PdIn2 (I4/mcm)
functional: BEEF-vdW
remark: without LO-TO splitting
highest-frequency Γ mode without LO–TO splitting: 178 cm^-1

orthorhombic SrSn3Se4 (#65)
functional: DFT-PBEsol
remark: without LO-TO splitting
highest-frequency Γ mode without LO–TO splitting: 153 cm^-1

Hf4Au4InGa3 (P-43m), at 1 GPa
functional: DFT-HSE06
remark: without LO-TO splitting
highest-frequency Γ mode without LO–TO splitting: 196 cm^-1

orthorhombic La3SbTe2 (#71)
functional: PET-OMAD-S (machine-learned potential)
remark: without LO-TO splitting
highest-frequency Γ mode without LO–TO splitting: 140 cm^-1

orthorhombic Ca2PdNiZn (#44)
functional: HSE12s
remark: without LO-TO splitting
highest-frequency Γ mode without LO–TO splitting: 200 cm^-1

hexagonal Ti2Te (#194), at the lattice parameters of Pt2Te
functional: DFT-r2SCAN
remark: without LO-TO splitting
highest-frequency Γ mode without LO–TO splitting: 282 cm^-1

tetragonal LaAu4Ag2 (#139)
functional: DFT-PBEsol
remark: without LO-TO splitting
highest-frequency Γ mode without LO–TO splitting: 216 cm^-1

monoclinic Au2HgSiS3Te (#8)
functional: DFT-HSE06
remark: without LO-TO splitting
highest-frequency Γ mode without LO–TO splitting: 524 cm^-1

Mg2Rh3In (Cmmm), -2.25% uniaxial strain along [100], other dimensions held
functional: DFT-PBEsol
remark: without LO-TO splitting
highest-frequency Γ mode without LO–TO splitting: 329 cm^-1

orthorhombic BaTiMnP2O (#47)
functional: DFT-HSE06
remark: doubtful; without LO-TO splitting
highest-frequency Γ mode without LO–TO splitting: 555 cm^-1

rhombohedral Sc5InYN7 (#160)
functional: DFT-r2SCAN
remark: without LO-TO splitting
highest-frequency Γ mode without LO–TO splitting: 646 cm^-1

hexagonal Ga2S3
functional: DFT-r2SCAN
remark: without LO-TO splitting
highest-frequency Γ mode without LO–TO splitting: 406 cm^-1
experimental value: Ga2S3 (Cc): highest zone-centre phonon = 411 cm⁻¹ (powder, infrared spectroscopy)

cubic Co4Ti3Al (#229)
functional: DFT-PBEsol
remark: without LO-TO splitting
highest-frequency Γ mode without LO–TO splitting: 344 cm^-1

trigonal In2Al4P3As3 (#156), biaxially strained by +2% in the (0001) plane, cell otherwise fixed
functional: DFT-r2SCAN
remark: without LO-TO splitting
highest-frequency Γ mode without LO–TO splitting: 446 cm^-1

cubic PdSi2 (#225), at the lattice parameters of NiSi2
functional: vdW-DF-C09
remark: without LO-TO splitting
highest-frequency Γ mode without LO–TO splitting: 392 cm^-1

tetragonal Y2PdAg (#123)
functional: rev-vdW-DF2
remark: without LO-TO splitting
highest-frequency Γ mode without LO–TO splitting: 172 cm^-1

hexagonal Ca2SeTe (#187)
functional: DFT-HSE06
remark: without LO-TO splitting
highest-frequency Γ mode without LO–TO splitting: 218 cm^-1

tetragonal CaAuPdGe2 (#119)
functional: DFT-PBEsol
remark: without LO-TO splitting
highest-frequency Γ mode without LO–TO splitting: 244 cm^-1

tetragonal Cd3Zn2SeTe4 (#119)
functional: DFT-PBEsol
remark: without LO-TO splitting
highest-frequency Γ mode without LO–TO splitting: 191 cm^-1

rhombohedral Pb7Se5Te2 (#166)
functional: DFT-r2SCAN
remark: without LO-TO splitting
highest-frequency Γ mode without LO–TO splitting: 145 cm^-1

V2CSn MAX phase
functional: DFT-HSE06
remark: without LO-TO splitting
highest-frequency Γ mode without LO–TO splitting: 696 cm^-1

cubic Ca4Fe (#221)
functional: DFT-PBEsol
remark: without LO-TO splitting
highest-frequency Γ mode without LO–TO splitting: 214 cm^-1

orthorhombic Tl2ICl (#38), (001) in-plane biaxial strain of +0.5%
functional: rVV10
remark: without LO-TO splitting
highest-frequency Γ mode without LO–TO splitting: 110 cm^-1

rhombohedral BeHg2ZnTe4 (#160), (10-10) in-plane biaxial strain of -1.2%
functional: DFT-PBEsol
remark: without LO-TO splitting
highest-frequency Γ mode without LO–TO splitting: 466 cm^-1